Simulation summary

Compound & Symmetry & System & Functional & Remark & Result & experiment \\
\hline
In2Li2SrP2 & R-3m & - & HSE06 hybrid DFT & - & density of states within about 0.2 eV of the Fermi level 0.116 states/eV per atom & - \\
C36H32O4 & P-1 & - & HSE06+D3(BJ) & - & calculated smallest direct gap 4.293 eV & - \\
Cd5HgS2Te4 & P3m1, trigonal & - & DFT (PBEsol) & - & volume 31.0 Å³/atom & - \\
titanium sulfide (TiS5) & Cmcm, orthorhombic & - & rev-vdW-DF2 & - & reflectance at 589 nm 45.26 %; refractive index at 589 nm 3.474; extinction coefficient at 589 nm 2.317; refractive index at 193 nm 1.259; extinction coefficient at 193 nm 1.496 & - \\
Hf2Se7TeZr2 & Cm, monoclinic & under 3 GPa & vdW-DF-cx & - & density of states within about 0.4 eV of the Fermi level 0.173 states/eV per atom & - \\
Bi2GaIn2P & I-4m2, tetragonal & in the In2GaPSb2 lattice & r2SCAN meta-GGA & - & shear modulus (Hill average) 23.86 GPa; Young's modulus (Hill average) 63.24 GPa; elastic constant C11 97.15 GPa; elastic constant C12 33.88 GPa; elastic constant C13 49.51 GPa; elastic constant C33 81.85 GPa & - \\
yttrium carbide (Y4C3) & I-43d, cubic & under 1.5 GPa & TASK & - & calculated smallest direct gap 1.065 eV & - \\
wurtzstannite Cu2GeHgS4 & - & under 8 GPa & DFT (PBEsol) & - & volume 17.9 Å³/atom & Cu2GeHgS4 (I-42m) at ambient pressure: volume 19.84 Å³/atom (diffraction) \\
lithium oxide (LiO) & F-43m, cubic & - & MS2 & - & density of states within about 0.2 eV of the Fermi level 1.921 states/eV per atom; mean Fermi velocity 1.622 10⁵ m/s; energy relative to the P63/mmc structure 876.8 meV/atom & - \\
CoPt4Zn & P4/mmm & - & r2SCAN meta-GGA & - & volume 14.3 Å³/atom & - \\
Lu3ScGe4 & Cm & +1% biaxial strain in the (010) plane & HSE06 hybrid DFT & doubtful: the average over energy may be far from the value at the Fermi level itself, and can even change the other way & density of states within about 0.2 eV of the Fermi level 0.367 states/eV per atom & - \\
L12 InPt3 & - & +1.6% strain applied along the [110] axis & r2SCAN meta-GGA & - & volume 16.3 Å³/atom & unstrained InPt3 (Pm-3m): volume 15.86 Å³/atom (diffraction) \\
hafnium gallium fluoride (HfGa2F8) & C2/m, monoclinic & - & r2SCAN meta-GGA & - & volume 13.9 Å³/atom & - \\
calcium cobalt silicide (CaCo2Si2) & I4/mmm, tetragonal & - & DFT (PBEsol) & - & density of states within about 0.2 eV of the Fermi level 0.421 states/eV per atom; shear modulus (Hill average) 86.65 GPa; Young's modulus (Hill average) 210.9 GPa; elastic constant C11 239.1 GPa; elastic constant C12 85.93 GPa; elastic constant C13 72.45 GPa & - \\
C2H6Cd & P21/c, monoclinic & - & r2SCAN+D3(BJ) & - & volume 10.0 Å³/atom & volume 11.16 Å³/atom (150 K, diffraction) \\
Co3GePdSi3 & R3, rhombohedral & - & MS-B86bl & - & volume 11.7 Å³/atom & - \\
LaCoO3 & Imma & at 6 GPa & HSE06 hybrid DFT & - & largest spin moment on one atom 0.017 μB & - \\
ordered Mg0.25Zn0.75Te & P-43m, cubic & - & DFT (PBEsol) & - & elastic constant C44 25.72 GPa; Poisson's ratio (Hill average) 0.313; longitudinal speed of sound in a polycrystal 3.711 km/s; transverse speed of sound in a polycrystal 1.937 km/s; elastic Debye temperature 209.3 K & - \\
TaSn3S2Se6 & P3m1 & - & r2SCAN+rVV10 & - & calculated band gap 0.00 eV & - \\
lanthanum bismuth telluride (La2BiTe) & Pmmn, orthorhombic & - & r2SCAN+SOC & - & density of states within about 0.4 eV of the Fermi level 0.524 states/eV per atom; energy relative to the I41/amd order 3.637 meV/atom & - \\
yttrium telluride (Y8Te3) & C2/m, monoclinic & - & DFT (PBEsol) & - & density of states within about 0.4 eV of the Fermi level 1.072 states/eV per atom & - \\
wolframite InO4Ta & P2/c, monoclinic & applied [100]–[010] shear of +0.75% & DFT (PBEsol) & - & energy relative to the unstrained cell 0.154 meV/atom; shear stress 0.554 GPa & - \\
titanium molybdenum selenide (TiMoSe4) & Cmm2, orthorhombic & in the WMoSe4 lattice & SCAN+rVV10 & - & calculated band gap 0.00 eV & - \\
Ir5Cu intermetallic & P4/mmm, tetragonal & - & DFT (PBEsol) & without LO-TO splitting & highest zone-center phonon 240 cm-1 & - \\